First-principles data

Within rev-vdW-DF2, Cd$_3$S$_2$Se (space group P31m) is found to have a calculated smallest direct gap of 0.760 eV.
Within WC, B2 NiAl (space group Pm$\bar{3}$m) (-2% uniaxial strain along [110]) is found to have a density of states within about 0.2 eV of the Fermi level of 0.412 states/eV per atom and a mean Fermi velocity of 7.007 10⁵ m/s.
TiAl3-type TaPt$_3$ was studied in r2SCAN, where its lowest optical phonon at the zone centre (negative if imaginary) equals 111.3 cm⁻¹.
Within HSE06, thortveitite-type In$_2$Si$_2$O$_7$ is found to have a formation energy of -2.35 eV per atom.
ordered Mg$_{0.5}$Cd$_{0.5}$O (space group R3m) (+3.6% biaxial strain in the (0001) plane) was studied in PBEsol, where its calculated smallest direct gap equals 0.706 eV.
BeS (space group P$\bar{3}$m1) (-1% biaxial strain in the (0001) plane) was studied in SevenNet-0+D3(BJ) (machine-learned potential), where its lowest optical phonon at the zone centre (negative if imaginary) equals 166.5 cm⁻¹.
Within MACE-MPA-0+D3(BJ) (machine-learned potential), Hf$_2$PtS$_6$ (space group P$\bar{3}$m1) (+2% uniaxial strain along [11-20]) is found to have an energy relative to the unstrained cell of 3.412 meV/atom and a uniaxial stress, positive in tension of 2.658 GPa.
ScAgO$_2$ (space group P6$_3$/mmc) was studied in r2SCAN, where its volume equals 13.9 Å³ per atom.
MnRuAs$_4$ (space group P2/m) was studied in MACE-MPA-0 (machine-learned potential), where its bulk modulus equals 90 GPa.
CuGe2Te3 (space group Imm2) was studied in r2SCAN, where its volume equals 25.3 Å³ per atom.
Within r2SCAN, Cs$_2$PoI$_6$ (space group I4/m) is found to have a mean electronic relative permittivity of 4.486 and a long-wavelength refractive index (mean over directions) of 2.118.
Within PBEsol, ordered Zn$_2$AsI$_{0.5}$Br$_{0.5}$ (space group I$\bar{4}$) (remark: doubtful) is found to have a mean electronic relative permittivity of 7.882 and a long-wavelength refractive index (mean over directions) of 2.808.
NaRhF6 (space group R-3) (-2.4% biaxial strain in the (0001) plane, other dimensions held) was studied in PBEsol (remark: without LO-TO splitting), where its highest zone-center phonon frequency equals 642 cm⁻¹.
monoclinic Ga$_2$Se$_3$ (+4.5% biaxial strain in the (010) plane) was studied in DD-RSH-CAM, where its calculated smallest direct gap equals 2.175 eV. Experimentally, unstrained Ga2Se3 (β, Cc) has a band gap of 1.98 eV (300 K, electrical).
Within r2SCAN, ordered In$_{0.25}$Ga$_{0.75}$As$_{0.5}$Sb$_{0.5}$ (space group Amm2) (at 8 GPa) is found to have a lattice constant a of 4.107 Å, a lattice constant b of 8.182 Å, a lattice constant c of 11.63 Å, a density of 6.097 g/cm³, a mean distance to the nearest neighbour of 2.463 Å and a shortest distance from Ga to its first shell of neighbours of 2.401 Å.
Within mBEEF, ordered KTe$_{0.5}$S$_{1.5}$ (space group Cc) (remark: doubtful) is found to have a mean electron effective mass of 1.12 electron masses.
Within PET-MAD-S 1.6+D3(BJ) (machine-learned potential), ordered In$_{0.5}$Al$_{0.5}$P (space group P3m1) (+1.5% biaxial strain in the (0001) plane) is found to have an energy relative to the unstrained cell of 5.048 meV/atom and a mean in-plane stress, positive in tension of 2.343 GPa.
Within HISS, Cu2SiTe3 (space group Cmc21) is found to have a calculated smallest direct gap of 1.678 eV.
ordered Cd$_{0.25}$Zn$_{0.75}$S (space group Amm2) (-0.8% biaxial strain in the (001) plane) was studied in B3LYP, where its calculated smallest direct gap equals 3.112 eV. As measured, Cd0.25Zn0.75S (alloy, P63mc) has a band gap of 3.2 eV (film, optical absorption).
ordered CdS$_{0.25}$Se$_{0.5}$Te$_{0.25}$ (space group P$\bar{4}$m2) was studied in PBEsol, where its bulk modulus equals 52 GPa.
Within M06, ordered Zn$_{0.4}$Cd$_{0.6}$S$_{0.2}$Se$_{0.8}$ (space group Imm2) (+1.5% biaxial strain in the (001) plane, other dimensions held) (remark: doubtful: the k-mesh, or the interpolation on it, may be too coarse) is found to have a calculated smallest direct gap of 2.097 eV.
Within LDA, ordered Cs$_{0.2}$K$_{0.6}$Na$_{0.2}$H (space group Cm) is found to have a hole mass (harmonic mean over directions) of 1.475 m_e.
ZnInGaSnN4 (space group Pm) was studied in PET-OMat-S (machine-learned potential), where its bulk modulus equals 130 GPa.
Within r2SCAN, La$_2$PdIrMg$_4$ (space group Amm2) (on the lattice of La2PdIrIn4) (remark: without LO-TO splitting) is found to have a highest zone-center phonon frequency of 279 cm⁻¹.
AlB2-type ZrB$_2$ (+1% biaxial strain in the (10-10) plane) was studied in MACE-MPA-0 (machine-learned potential), where its volume equals 10.6 Å³ per atom. Measurements on unstrained ZrB2 (P6/mmm) find a volume of 10.18 Å³/atom (diffraction).
Ni$_3$In$_2$Ge (space group P6/mmm) (on the lattice of Ni3In2Sn) was studied in HSE06, where its density of states within about 0.2 eV of the Fermi level equals 0.257 states/eV per atom, its spin polarisation near the Fermi level equals 9.19 % and its largest spin moment on one atom equals 0.307 μB.
zinc-blende Si$_{0.5}$Ge$_{0.5}$ (+1% uniaxial strain along [110], other dimensions held) was studied in r2SCAN, where its mean distance to the nearest neighbour equals 2.404 Å, its shortest distance from Si to its first shell of neighbours equals 2.404 Å and its longest distance from Si to its first shell of neighbours equals 2.413 Å.
Within PET-OMat-S (machine-learned potential), Cu$_3$In$_2$GaO$_6$ (space group C2/m) is found to have a lowest optical phonon at the zone centre (negative if imaginary) of 71.35 cm⁻¹, a mean lattice thermal conductivity at 300 K of 11.87 W/(m K) and a mean lattice thermal conductivity at 300 K with a single isotope of each element of 11.93 W/(m K).
Within LDA (VWN), ordered Na$_{0.5}$Li$_{0.5}$VS$_2$ (space group P$\bar{3}$m1) (remark: doubtful) is found to have a mean electron effective mass of 0.88 electron masses.
GaAlSSe$_2$ (space group Cc) (-4.5% biaxial strain in the (001) plane, other dimensions held) was studied in PBEsol, where its lowest optical phonon at the zone centre (negative if imaginary) equals 59.04 cm⁻¹.
Within PBEsol, MoRh$_2$ (space group Cmcm) is found to have a longitudinal speed of sound in a polycrystal of 6.512 km/s, a transverse speed of sound in a polycrystal of 3.595 km/s and an elastic Debye temperature of 495.1 K.
Within HSE06+D3, WSSe (space group P$\bar{6}$m2) (+3.6% shear strain between [1-100] and [0001]) (remark: without LO-TO splitting) is found to have a highest zone-center phonon frequency of 449 cm⁻¹. In experiments on WSSe (Janus 2H-type monolayer, P3m1), the highest zone-centre phonon is 423 cm⁻¹ (monolayer, 10 K, Raman).